Simulation summary

- Al2C (P-3m1): r²SCAN+rVV10 volume per atom 14 Å^3/atom
- KBaSb (P4/nmm, #129): rVV10 formation energy per atom -0.7 eV per atom
- ZrS2 (zirconium(IV) sulfide) (R-3m, #166), +1.5% biaxial strain in the (0001) plane: vdW-DF2 volume per atom 26 Å^3/atom
- chalcopyrite copper aluminium diselenide (I-42d, #122), +1.5% uniaxial strain along [110]: DFT-LDA lowest ω_opt(Γ) (< 0 if imaginary) 63.91 cm-1
- GeAs2Te4 (R-3m, #166), +2.4% biaxial strain in the (0001) plane, other dimensions held: r²SCAN+rVV10+SOC total energy per atom referenced to zero strain 11.37 meV/atom, ⟨σ_∥⟩ (tension positive) 2.583 GPa
- MnFe5 (F-43m, #216), at 5 GPa: r²SCAN+rVV10 volume per atom 12 Å^3/atom
- Pd3CuSn2 (P4/mmm, #123): r2SCAN meta-GGA ρ_0λ along c 11.76 10⁻¹⁶ Ω m²
- SnAs2S2Te2 (R3m): r2SCAN meta-GGA (remark: doubtful: it includes the strain energy of another functional's geometry) formation energy per atom 0.0 eV per atom
- ordered Cd0.125Hg0.375Zn0.5Se (P3m1, #156): PET-OMat-S+D3(BJ) (machine-learned potential) G_VRH 18.81 GPa, aggregate Young's modulus Y (VRH) 50.53 GPa, elastic tensor component C11 76.57 GPa, elastic tensor component C12 42.24 GPa, elastic tensor component C13 37.18 GPa, elastic tensor component C33 98.44 GPa
- HfPtNiIn (F-43m): DFT-LDA N(E) within ~0.2 eV of E_F 0.639 states/eV per atom, average Fermi velocity 4.512 10⁵ m/s
- Zr2CAs (R3m, #160): TPSS N(E) within ~0.2 eV of E_F 0.668 states/eV per atom, average Fermi velocity 3.534 10⁵ m/s
- HgTl (Pm-3m, #221): DFT (PBEsol) crystallographic density D_x 12.74 g cm⁻³, nearest-neighbor distance averaged over all atoms 3.248 Å, a 3.751 Å, mean Hg-site bond distance (CN = 8) 3.248 Å; vs measured: a = 3.715 Å (diffraction)
- PbO (lead monoxide) (Pnma, #62), -3% biaxial strain in the (100) plane: DFT-LDA (remark: doubtful; without LO-TO splitting) top zone-centre optical mode 504 cm-1
- Na2SiSeO6 (R3, #146), +1.5% biaxial strain in the (11-20) plane: r2SCAN meta-GGA total energy per atom referenced to zero strain 3.179 meV/atom, ⟨σ_∥⟩ (tension positive) 3.140 GPa
- KBa2BiO5 (Immm, #71), -2% biaxial strain in the (010) plane: HSE06+BSE lowest direct exciton binding energy 0.916 eV
- scheelite-type yttrium orthovanadate, -3% biaxial strain in the (100) plane, other dimensions held: MACE-MPA-0+D3(BJ) (machine-learned potential) total energy per atom referenced to zero strain 23.08 meV/atom, ⟨σ_∥⟩ (tension positive) -10.80 GPa
- Si5GeSn4 (I-4m2): DFT (PBEsol) theoretical lowest direct band-gap energy E_dir 0.181 eV
- ScAu2Al (Fm-3m, #225): PET-OMAD-S (machine-learned potential) formation energy per atom -0.7 eV per atom
- ZrTiFeAl3 (R3m, #160): AM05 net spin moment 0.2 μ_B/atom
- BeZnSeTe (Pmm2), +3.6% uniaxial strain along [001]: DD-r²SCANH theoretical lowest direct band-gap energy E_dir 2.576 eV
- YAu3B2 (P6/mmm, #191): DFT (PBEsol) basal-plane ρλ 11.93 10⁻¹⁶ Ω m², ρ_0λ along c 7.102 10⁻¹⁶ Ω m², polycrystalline Poisson's ratio ν (Hill average) 0.357, longitudinal sound velocity v_l (polycrystalline) 4.282 km s⁻¹, S-wave velocity of the polycrystalline material 2.020 km s⁻¹, elastic-constant Debye temperature T_D 273.5 K
- LaGe (lanthanum monogermanide) (Pnma, #62): OFR2 N(E) within ~0.2 eV of E_F 0.821 states/eV per atom
- VP4 (vanadium tetraphosphide) (C2/c, #15): HISS (remark: without LO-TO splitting) top zone-centre optical mode 539 cm-1
- LiScNiSn (F-43m, #216): rVV10 volume per atom 16 Å^3/atom